Simulation summary

Task: estimate the CHGNet 0.3.0 (machine-learned potential) result for RuMo4Ni in P3m1.
Answer: volume 14.9 Å³/atom

Q: What does PET-OMat-S (machine-learned potential) give for rhombohedral Lu2 Mg2 Pt3 in R-3m?
A: The volume is 20.3 Å³/atom.

Task: estimate the r²SCAN+D3(BJ)-ATM result for monoclinic C2H3N in P21/c (3 GPa).
Answer: volume 8.3 Å³/atom
As measured, C2H3N (P21/c) at ambient pressure has a volume of 11.06 Å³/atom (201 K, diffraction).

Q: What does HSE06 give for Au7Pt2 in P-31m?
A: The volume is 16.9 Å³/atom.

Q: What does PET-OMat-S (machine-learned potential) give for orthorhombic Ca1 Cl8 Mg1 Sr2 in Pmmm?
A: The volume is 30.0 Å³/atom.

Task: estimate the PBEsol result for orthorhombic Pb2 S3 Zn1 in Amm2.
Answer: volume 22.9 Å³/atom

Q: What does PET-OMat-S (machine-learned potential) give for trigonal Co6 Ge4 Pt1 in P3m1?
A: The volume is 13.3 Å³/atom.

Q: What does MACE-MPA-0+D3(BJ) (machine-learned potential) give for chalcopyrite AgGaS2 (+2% strain applied along the [100] axis)?
A: The volume is 21.3 Å³/atom.
Experiment gives unstrained AgGaS2 (I-42d) a volume of 21.15 Å³/atom (diffraction).

Q: What does PBEsol give for tetragonal Au3 Ni4 Si1 in P4/mmm (9 GPa)?
A: The volume is 12.4 Å³/atom.

Task: estimate the PET-MAD-S 1.6 (machine-learned potential) result for Ga6AlN3As4 in Imm2.
Answer: volume 17.2 Å³/atom

Q: What does r2SCAN give for orthorhombic Au2 Hf1 Rh6 in Immm?
A: The volume is 15.1 Å³/atom.

Task: estimate the r2SCAN result for tetragonal Al6 Co3 Pt1 Ru2 in P4/mmm.
Answer: volume 12.5 Å³/atom

Task: estimate the vdW-DF-cx result for monoclinic Cd1 N3 in P21/c.
Answer: volume 14.8 Å³/atom

Q: What does rSCAN give for hexagonal Al3 Ir1 in P63/mmc?
A: The volume is 15.2 Å³/atom.

Task: estimate the MACE-MPA-0 (machine-learned potential) result for monoclinic Ge5 Sn1 in P21/m (ε_biax = +0.5% in the (001) plane).
Answer: volume 25.3 Å³/atom

Q: What does MACE-MPA-0 (machine-learned potential) give for hexagonal C2 Ga1 Mn4 Zn1 in P-6m2?
A: The volume is 11.0 Å³/atom.

Task: estimate the r2SCAN result for cubic Laves phase YCo2.
Answer: volume 15.4 Å³/atom
In the lab, it shows a volume of 15.65 Å³/atom (diffraction).

Task: estimate the PET-OMat-S (machine-learned potential) result for CaBe2Ge2-type YIr2Si2 (-2.4% strain applied along the [001] axis).
Answer: volume 16.7 Å³/atom
As measured, unstrained YIr2Si2 (P4/nmm) has a volume of 16.12 Å³/atom (293 K, diffraction).

Task: estimate the PET-MAD-S 1.6 (machine-learned potential) result for orthorhombic Ag3 Ge1 S4 in Pmn21 (-1% strain applied along the [001] axis).
Answer: volume 22.3 Å³/atom

Q: What does PBEsol give for NbP2 in C2/m?
A: The volume is 15.6 Å³/atom.

Task: estimate the PET-OMat-S (machine-learned potential) result for tetragonal Al4 Nb2 Sc1 in I4/mmm.
Answer: volume 18.1 Å³/atom

Task: estimate the PBEsol result for rhombohedral Au1 Ba2 Ir1 in R3m (ε_biax = -1.2% in the (0001) plane).
Answer: volume 36.5 Å³/atom

Q: What does PET-OMat-S (machine-learned potential) give for Mn4NiAl5 in P4/mmm?
A: The volume is 13.0 Å³/atom.

Q: What does r2SCAN give for trigonal Al2 La1 Li1 Pt2 in P-3m1?
A: The volume is 18.9 Å³/atom.